First-principles data

rhombohedral Al₄C₃, (0001)-plane biaxial strain: +3%, cell clamped out of plane by PBE => wavenumber of the lowest-lying optical phonon at the Brillouin zone centre (negative if imaginary) 170.3 cm-1
Pd₃IrPt₂Ge₃ (space group Pm), under biaxial strain of +3% in the (010) plane by PBEsol (remark: doubtful) => energy difference ΔE with respect to the unstrained lattice 9.225 meV/atom
TiSiC₂ (space group P3m1), using the HfSiC₂ cell parameters by r2SCAN0 => computed energy gap 2.5 eV
K₃CrF₇ (space group P4/mbm) by PBE+U => enthalpy of formation -3.0 eV atom⁻¹
PdNiGe₂ (space group Pmn2₁), (001)-plane biaxial strain: +1.5%, cell clamped out of plane by PBEsol => average nearest-neighbour interatomic distance 2.425 Å, shortest center-to-vertex distance in the Ni coordination polyhedron 2.433 Å, d_max from Ni to its first coordination shell 2.950 Å
ReNCl4 (space group I4), +2.4% uniaxial strain along [001], other dimensions held by HSE06@PBE => computed energy gap 2.1 eV
Pb₂SbBr (space group P3m1), under biaxial strain of -0.75% in the (0001) plane by r²SCAN => computed energy gap 0.6 eV
HfWN2 (space group P-6m2), P-6m2 order with 62% unlike pairs by PBE => enthalpy of formation -0.9 eV atom⁻¹
NbRu₃O₈ (space group Cmmm), -3% [100] uniaxial strain by revPBE => electronic density of states near the Fermi level (within about 0.4 eV) 0.599 states/eV per atom, energy difference ΔE with respect to the unstrained lattice 7.284 meV/atom, uniaxial tensile stress (negative in compression) -7.924 GPa
ordered MoS₀.₅Se₁.₅ (space group P3̄m1), under biaxial strain of -1.5% in the (0001) plane by r2SCAN+rVV10 => hole effective mass mh* harmonically averaged over directions 1.211 mₑ
LiTi₂Se₄ (space group Fd3̄m) by MACE-MPA-0 (machine-learned potential) => volume 22 A^3/atom
Sc₂BN₃ (space group P3̄m1) by PBEsol => enthalpy of formation -0.9 eV atom⁻¹
Cu2CdSnTe4 (space group I-42m) by PBEsol (remark: without LO-TO splitting) => highest phonon wavenumber at q = 0 (without LO–TO splitting) 197 cm-1; vs expt.: highest zone-centre phonon = 196 cm⁻¹ (powder, Raman)
Gd₃CuSi₂ (space group Pnma) by PBE+U => lattice constant a 11.55 Å, lattice constant b 4.176 Å, c-axis length 11.46 Å
MgZnSn₂O₆ (space group R3) by HSE06@PBE => computed energy gap 3.8 eV
Sb₂RuFeO₆ (space group C2/m), at 5 gigapascals by PBE => lattice constant a 5.805 Å, lattice constant b 5.318 Å, c-axis length 7.969 Å, crystallographic density Dx 6.702 g/cm³, average nearest-neighbour interatomic distance 1.986 Å, shortest center-to-vertex distance in the Fe coordination polyhedron 1.968 Å
In₅AlAs₆ (space group P4̄m2), at 6 gigapascals by HSE06@PBE => computed minimum direct band gap 1.070 eV
LiI (space group Fm3̄m) by GW (G₀W₀@PBE) => computed energy gap 6.0 eV; vs expt.: band gap = 6.1 eV (NaCl structure)
Gd₅B₈Ge₂ (space group P4/mbm) by PBE+U => enthalpy of formation -0.6 eV atom⁻¹
PbZrO₃ (space group P4mm) by MACE-MPA-0 (machine-learned potential) => enthalpy of formation -2.6 eV atom⁻¹
HfNbTi₂Si₄ (space group Pmmm), at 4 gigapascals by LDA => electronic density of states near the Fermi level (within about 0.2 eV) 0.556 states/eV per atom
CdZnSi₂O₆ (space group R3) by PBE => electron band mass 0.32 mₑ
ZrSSe, sheet by WC+SOC => hole effective mass mh* harmonically averaged over directions 0.179 mₑ
ordered Sc₀.₆In₀.₄N (space group R3̄m) by PBEsol => lattice constant a 3.234 Å, c-axis length 38.91 Å, crystallographic density Dx 6.143 g/cm³, average nearest-neighbour interatomic distance 2.255 Å, shortest center-to-vertex distance in the Sc coordination polyhedron 2.235 Å, d_max from Sc to its first coordination shell 2.267 Å